Simulation summary

Within rev-vdW-DF2, TaAs2 (I4/mmm) is found to have a N(E) within ~0.2 eV of EF of 0.470 states/eV per atom and a Fermi-surface average of vF of 8.737 10⁵ m/s.

Within PBE, GaSn3 (Fm-3m) (under 1.5 GPa) is found to have a N(E) within ~0.2 eV of EF of 0.570 states/eV per atom.

antiperovskite Co4N (shear strain of +2.25% between the [001] and [110] directions) was studied in PBE, where its N(E) within ~0.2 eV of EF equals 1.324 states/eV per atom, its spin polarisation in the vicinity of the Fermi level equals -80.91 %, its max. atomic spin moment ms equals 1.947 μ_B, its strain energy equals 1.248 meV per atom and its shear stress component equals 1.758 GPa. Experimentally, Co4N (Pm-3m) has an ordered moment of 1.43 μB (film, for Co, 300 K, XMCD).

Within PBEsol, TiAuLi2 (P4/mmm) is found to have a N(E) within ~0.2 eV of EF of 0.720 states/eV per atom, a Fermi-surface average of vF of 2.976 10⁵ m/s, a spin polarisation in the vicinity of the Fermi level of -2.04 % and a max. atomic spin moment ms of 0.905 μ_B.